Computed values

When HfTiSnSiO$_8$ (I-4m2) (under 8 GPa) is calculated with SevenNet-0 (machine-learned potential), the volume is 11.2 Å³/atom.
We ran PET-OMat-S (machine-learned potential) on WMo (Ama2) (-1.2% axial strain in the [010] direction) and found that its volume is 16.2 Å³/atom.
When RuIrGe (P63/mmc) is calculated with PET-MAD-S 1.6 (machine-learned potential), the volume is 14.1 Å³/atom.
When LaLuTa$_2$O$_8$ (C2) is calculated with PET-OMat-S+D3(BJ) (machine-learned potential), the volume is 12.7 Å³/atom.
We ran SevenNet-l3i5 (machine-learned potential) on CoNiTe$_2$ (P-3m1) (-1% axial strain in the [0001] direction) and found that its volume is 17.9 Å³/atom.
We ran optB88-vdW on L21 TiCo$_2$Sn and found that its volume is 14.1 Å³/atom. In experiments on it, the volume is 13.96 Å³/atom (diffraction).
When Ga$_3$AlN$_4$ (P3m1) (+1.6% axial strain in the [0001] direction) is calculated with LAK, the volume is 11.6 Å³/atom.
When HfZrGe$_2$O$_8$ (P2) ((100) biaxial strain, ε = +1%) is calculated with DFT (r2SCAN), the volume is 12.3 Å³/atom.
When TiSiC$_2$ (P3m1) (+4.5% axial strain in the [1-100] direction) is calculated with DFT (r2SCAN), the volume is 12.0 Å³/atom.
We ran AM05 on SnBi$_2$S$_2$Te$_2$ (I-4m2) and found that its volume is 29.3 Å³/atom.
When B3PAs2 (Imm2) (+0.8% biaxial strain in the (100) plane) is calculated with PBEsol+D3(BJ), the volume is 12.8 Å³/atom.
When CdFe2O4 (I41/amd) (+2% biaxial strain in the (001) plane) is calculated with MACE-MPA-0 (machine-learned potential), the volume is 12.6 Å³/atom.